Computed values

Calculations on gallium nitride ((0001) plane strained biaxially by +1%) with GFN1-xTB (tight binding) yield a volume of 13.2 Å³/atom. Experiment gives unstrained GaN (P63mc) a volume of 11.52 Å³/atom (diffraction).

Calculations on Fe3Co5 [Pmm2] (uniaxially strained by -1.5% along [001]) with DFT-PBE yield a magnetic moment per atom of 2.09 Bohr magnetons per atom.

Calculations on ordered In0.5Al0.5N [R-3m] with DFT (LDA) yield a calculated direct gap E_g,dir of 2.120 eV. In experiments on In0.5Al0.5N (alloy, wurtzite, P63mc), the optical gap is 2.56 eV (film, sputtered on sapphire, degenerate n-type 10^20-10^21 cm-3, Burstein-Moss shifted).

Calculations on In2PBr [P-6m2] (with the lattice vectors of In2PCl) with rev-vdW-DF2 yield an average nearest-neighbor distance ⟨d_NN⟩ of 2.724 Å and a mean Br-site bond distance (CN = 3) of 2.960 Å.

Calculations on ordered Ge1.5Si1.5N4 [P-6] with GLLB-SC yield a calculated direct gap E_g,dir of 5.185 eV.

With DFT-PBEsol, we obtain for a 2D form of CoPd5Cl2 a near-Fermi-level density of states (DOS, window half-width ≈ 0.2 eV) of 1.192 states/eV per atom, a spin polarisation of the electronic states near the Fermi level of -50.23 % and a maximum local spin moment of 2.296 Bohr magnetons.

Calculations on ordered AlP0.5As0.5 [Cm] with PBE+D4 (remark: doubtful) yield a conduction-band effective mass of 0.32 m₀.

Calculations on In4S5Se [C2] (+1% uniaxial strain along [100]) with DFT (LDA) yield an a of 11.52 Å, a lattice constant b of 6.526 Å, a c-axis length of 7.050 Å, a ρ of 5.273 g/cm³, an average nearest-neighbor distance ⟨d_NN⟩ of 2.543 Å and a shortest bond length from In to its first coordination sphere of 2.525 Å.

Calculations on wurtzite CdTe [P63mc] (started as Cmc21) with DFT (r2SCAN) yield a volume of 35.3 Å³/atom. In the lab, CdTe (F-43m) shows a volume of 34.01 Å³/atom (diffraction).

Calculations on zincblende beryllium sulfide with HSE06@PBE yield a calculated direct gap E_g,dir of 6.842 eV.

With r2SCAN+D3(BJ), we obtain for SrCa2F6 [I4/mmm] (biaxially strained by +2% in the (001) plane, cell otherwise fixed) a reciprocal of the direction-averaged inverse hole effective mass of 2.131 m₀, a strain energy of 6.891 meV per atom and a mean biaxial stress (tension positive) of 3.734 GPa.

With RPBE, we obtain for ZrTa3Si4 [Pmm2] (at 1.5 GPa) a near-Fermi-level density of states (DOS, window half-width ≈ 0.2 eV) of 0.430 states/eV per atom.